Calculated properties

DFT (PBEsol) predicts that Cs2LiVS4 (Fddd) has a volume of 29.8 Å³ per atom. Measurements on it find a volume of 29.98 Å³/atom (diffraction).
DFT (PBE) predicts that AuCoFe₂ (Pmmm, No. 47) has a volume of 13.3 Å³ per atom.
MACE-MPA-0 (machine-learned potential) gives Si4GeC2Sn (Cm) a volume of 17.3 Å³ per atom.
PET-MAD-S 1.6+D3(BJ) (machine-learned potential) predicts that YGaInN3 (Cc) has a volume of 14.5 Å³ per atom.
DFT (PBE) predicts that Al₄BaGe₃SiZr (Pm, No. 6) has a volume of 21.8 Å³ per atom.
DFT (PBEsol) predicts that InN₃SiZn (Cc, No. 9) has a volume of 11.7 Å³ per atom.
PET-MAD-S 1.6 (machine-learned potential) predicts that In2GaAsSb2 (P3m1) has a volume of 30.7 Å³ per atom.
CHGNet 0.3.0+D3(BJ) (machine-learned potential) predicts that cubic zinc monoselenide has a volume of 22.7 Å³ per atom. In experiments on it, the volume is 22.76 Å³/atom (diffraction).
PBE+D3(BJ) gives α-MgCl2 (R-3m) a volume of 22.1 Å³ per atom. Experiment gives it a volume of 21.88 Å³/atom (diffraction).
PBE+D3(BJ) predicts that HfZrBr8 (P2) has a volume of 32.2 Å³ per atom.
SevenNet-0 (machine-learned potential) gives Co₃W (Pm3̄m, No. 221) a volume of 11.7 Å³ per atom. In the lab, Co3W (P63/mmc) shows a volume of 11.69 Å³/atom (diffraction).
MACE-MPA-0 (machine-learned potential) predicts that NbO₄V (Imm2, No. 44) has a volume of 19.0 Å³ per atom.